According to PET-OMat-S (machine-learned potential), SnSb2Se2Te2 (R-3m) has a wavenumber of the lowest-lying optical phonon at the Brillouin zone centre (negative if imaginary) of 35.74 cm-1.

At the PET-OMAD-S+D3(BJ) (machine-learned potential) level, AlGaNP (P3m1) (ε_biax = -1% in the (0001) plane) (remark: without LO-TO splitting) shows a highest Γ-point phonon frequency of 556 cm-1.

At the PBEsol level, In2Pd2AuNi (P3m1) shows an atomic volume of 16.0 Å^3/atom.

According to TPSS, GeSi3C3Sn (P3m1) (at 6 GPa) has an atomic volume of 13.6 Å^3/atom.

At the PBEsol+U level, Ca2TiMnO6 (Fm-3m) (remark: not the ground state; doubtful) shows a directionally averaged hole effective mass (harmonic mean) of 1.070 m₀.

According to PBEsol, perovskite barium tin oxide (+0.5% uniaxial deformation along [111]) has a wavenumber of the lowest-lying optical phonon at the Brillouin zone centre (negative if imaginary) of 121.1 cm-1.

At the SevenNet-l3i5 (machine-learned potential) level, Ni4CoSi10 (R-3m) (under an applied pressure of 3 GPa) shows an atomic volume of 13.0 Å^3/atom.

According to PET-OMat-S (machine-learned potential), Ga7As6Sb (I-4m2) has an atomic volume of 24.7 Å^3/atom.

At the PBEsol level, strontium nickel tungstate (P4/mcc) (remark: not the ground state) shows an atomic volume of 12.0 Å^3/atom. When Sr2NiWO6 (I4/m) is measured, the volume is 12.22 Å³/atom (diffraction).

At the HSE06@PBE level, Sn4ZnCdO10 (Amm2) shows a computed lowest direct bandgap of 2.558 eV.

According to LDA, HgNi3C (Pm-3m) has a heat of formation of 0.03 eV atom⁻¹.

At the SevenNet-l3i5 (machine-learned potential) level, MgHgO2 (P3m1) shows a wavenumber of the lowest-lying optical phonon at the Brillouin zone centre (negative if imaginary) of 65.12 cm-1.

According to PBE0, paraguanajuatite (bismuth triselenide) (ε_biax = +1% in the (0001) plane) has a computed lowest direct bandgap of 1.013 eV. Measurements on unstrained Bi2Se3 (tetradymite, R-3m) find a band gap of 0.27 eV (298 K).

According to r2SCAN, magnesium sulphide (P3m1) (ε_biax = +2% in the (0001) plane) has an E_strained − E_unstrained of 6.055 meV per atom and an average of the two in-plane principal stresses (tension taken as positive) of 2.098 GPa.

At the revTPSS level, Al2TlCAs (P4mm) (ε_biax = +3% in the (001) plane) shows an atomic volume of 21.0 Å^3/atom.

According to PBEsol, AuAgS (Cmcm) has an incompressibility of 39 GPa.

According to LDA, Ni5Ca (P6/mmm) has a computed bandgap energy of 0.00 eV.

At the LDA level, SnAlAg2 (P-6m2) shows a ⟨v_F⟩ of 11.21 10⁵ m/s.

According to PBEsol, Mg4SSe3 (Pm) (-1.2% uniaxial deformation along [001]) has an atomic volume of 25.1 Å^3/atom.

At the PBE level, HgV2P4O14 (P-1) (-3% biaxial strain in the (010) plane) shows a computed bandgap energy of 0.00 eV.

According to HSE06@PBE, Ge4SSe3 (Pm) (ε_biax = -2.4% in the (001) plane) has a computed lowest direct bandgap of 1.163 eV.

According to rev-vdW-DF2, Ni2OSBr2 (Pmm2) (under an applied pressure of 4.5 GPa) has an atomic volume of 16.8 Å^3/atom.

At the MACE-MPA-0 (machine-learned potential) level, TaNO (C2/m) (+1.6% uniaxial strain along [100], other dimensions held) shows an E_strained − E_unstrained of 3.440 meV per atom and a uniaxial stress (tension positive) of 4.853 GPa.

According to PET-OMat-S (machine-learned potential), GaInZn4O7 (P63/mmc) (under biaxial strain of +2.4% in the (0001) plane, other dimensions fixed) has an E_strained − E_unstrained of 13.33 meV per atom and an average of the two in-plane principal stresses (tension taken as positive) of 6.793 GPa.